Calculated properties

At the LDA level, the (11-20) face of O2 Rb1 Sc1 (R-3m, #166) (thickness t = 6.4 Å) shows a surface energy σ of 1.0 J/m^2. According to r²SCAN+rVV10, the (110) face of rock-salt PbSe (Fm-3m, #225) (thickness t = 8.6 Å) has an electron affinity (EA) of 3.5 eV. As measured, PbSe (Fm-3m) has an electron affinity of 4.2 eV. According to PBE, the (11-20) surface of TiNi3Al2 (P-3m1) (4.1 Å film) has a work function of 4.3 eV. According to PBE, the (10-10) surface of Ta2TiC3 (P-3m1) (10.9 Å film) has a theoretical band gap E_g of 0.0 eV. At the PBE level, Ge1 Ni3 Pt1 Si3 (Pm, #6) shows an average distance between Ni and its 10 nearest neighbours of 2.560 Å and an average distance between Pt and its 10 nearest neighbours of 2.608 Å. According to PBEsol, the (11-20) surface of 2H-SiC (P63mc) (9.2 Å film, hydrogen-capped) has a slab thickness between the outermost non-H nuclei of 7.662 Å and a d_min (non-H atoms only) of 1.871 Å. According to PBEsol, a phosphorus-on-germanium substitution (site 1 of 7) in Ge7 Pb1 (P3m1, #156) (substitution level 1/28) has a unit-cell parameter a of 4.103 Å, a c-axis length of 13.60 Å, an avg. dopant–NN distance (4 neighbors) of 2.454 Å and a ΔV/V (per-atom volumes) of -0.249 %. At the HSEsol level, Al1 As1 In3 P3 (P3m1, #156) shows a theoretical largest spacing between adjacent energy levels near the Fermi level of 1.315 eV and a theoretical E_gap (HOMO-LUMO) of 1.315 eV. According to PBE, B1 Ni2 (I4/mcm, #140) has a unit-cell parameter a of 4.973 Å and a c-axis length of 4.268 Å. Experiment gives it a = 4.989, c = 4.246 Å (CuAl2 type, X-ray powder diffraction). According to LDA, the (100) face of Al1 N6 Sc5 (C2/m, #12) (thickness t = 20.1 Å) has an ionisation energy of 3.8 eV. According to rigid-ion Morse (force field), Ge1 O16 Si4 Sn2 Zr1 (Fmmm, #69) (remark: doubtful: the cell and its end members may not have kept one structure) has an enthalpy of mixing ΔH_mix from the Pmmm end members SnGeSi₂O₈ and SnZrSi₂O₈ of 8.336 meV/atom. According to PBE, the (10-10) face of Fe2P-type Pt₂Ge (thickness t = 17.6 Å) has a mean density of states in a window of roughly ±0.2 eV centred on E_F of 0.269 states/eV per atom. According to r²SCAN+SOC, a neutral vacant silicon site (next to 1 Mo, 5 Si and 4 W) in Mo1 Si6 W2 (Fmmm, #69) (27-atom supercell, referenced to the pure elements) (remark: doubtful: it includes the strain energy of another functional's geometry) has a ΔE_f of 2.8 eV. At the PET-OMAD-S (machine-learned potential) level, Hf3 N8 Si3 (R3, #146) shows a polycrystalline shear modulus in the Voigt-Reuss-Hill approximation of 72.26 GPa, an E_Hill of 187.6 GPa, a second-order elastic constant C11 of 219.8 GPa, a second-order elastic constant C12 of 108.1 GPa, a second-order elastic constant C13 of 97.64 GPa and a second-order elastic constant C33 of 378.4 GPa. At the PBE level, a niobium-on-tantalum substitution in Ba1 O3 Ta1 (Pm-3m, #221) (25% Nb substitution) shows a mean density of states in a window of roughly ±0.4 eV centred on E_F of 0.247 states/eV per atom. According to HSE06@PBE, the (100) surface of ZrO2 (P42/nmc) (9.1 Å film) has a theoretical band gap E_g of 4.7 eV. When bulk ZrO2 (tetragonal, P42/nmc) is measured, the band gap is 5.8 eV. At the PBE level, the (100) face of Ge2 Ni1 Pd1 (Pmn2₁, #31) (thickness t = 3.5 Å) shows a mean density of states in a window of roughly ±0.2 eV centred on E_F of 0.594 states/eV per atom. At the PBEsol level, Ba2 Ca1 O12 Sr1 Ti4 (I4/mmm, #139) (remark: doubtful) shows a directionally averaged hole effective mass (harmonic mean) of 1.112 mₑ. According to GFN1-xTB (tight binding), C4 Si3 Sn1 (Cm, #8) has a mean density of states in a window of roughly ±0.4 eV centred on E_F of 0.336 states/eV per atom. At the LDA level, a free-standing 2D crystal of Bi3 Sb3 Se4 Te5 (remark: doubtful) shows an electron affinity (EA) of 4.7 eV. At the PBE level, the (001) face of Si1 Sn1 (Pmma, #51) (18.3-Å-thick slab passivated with hydrogen) shows a γ (relative to bulk and molecular H₂) of 0.843 J/m^2. At the PET-MAD-S 1.6 (machine-learned potential) level, Ag1 S1 (C2/c, #15) shows a formation enthalpy of -0.1 eV per atom. According to r²SCAN, α-Sr₂VO₄ has a unit-cell parameter a of 3.799 Å, a c-axis length of 12.73 Å, a theoretical density of 5.244 g/cc, an avg. NN distance r_NN of 2.100 Å and a shortest interatomic contact of 1.900 Å. Measurements on it find a = 3.835, c = 12.565 Å (tetragonal K2NiF4-type, ceramic, powder diffraction). According to PBEsol, a niobium-on-tantalum substitution in Fe2 Ta1 (Fd-3m, #227) (substitution level 1/8) has a unit-cell parameter a of 6.705 Å, an avg. dopant–NN distance (16 neighbors) of 2.813 Å and a ΔV/V (per-atom volumes) of -0.100 %. According to PET-MAD-S 1.6 (machine-learned potential), γ-Si₃N₄ has an average volume per atom of 8 A^3/atom. Measurements on Si3N4 (P63/m) find a volume of 10.39 Å³/atom (150 K, diffraction). According to PBE, L12 PdCu3 (Pm-3m) has an average volume per atom of 13 A^3/atom. As measured, it has a volume of 12.56 Å³/atom (diffraction). According to PET-OMat-S (machine-learned potential), a neutral Sc interstitial in half-Heusler ScNiSb (F-43m) (24-atom cell, from the pure elements) has a ΔE_f of 2.2 eV. At the PBE level, the (110) face of Li (Fm-3m, #225) (thickness t = 10.7 Å) shows a work function of 2.3 eV. Experiment gives Li (phase not stated) a work function of 2.9 eV (polycrystal, not well substantiated, field emission). According to SevenNet-0 (machine-learned potential), Mg3AsP (Cmme) has a formation enthalpy of -0.5 eV per atom. At the PET-OMat-S (machine-learned potential) level, a copper-on-zinc substitution in hexagonal ZnIn₂S₄ (P6₃mc, #186) (substitution level 1/6) (remark: doubtful: it includes the strain energy of another functional's geometry) shows a substitutional energy of 1.7 eV. According to rSCAN, α-Ge has an average volume per atom of 23 A^3/atom. As measured, it has a volume of 22.63 Å³/atom (diffraction). According to PBEsol, the (110) surface of InPbTe2 (P4/mmm) (12.6 Å film) has a surface energy σ of 0.2 J/m^2.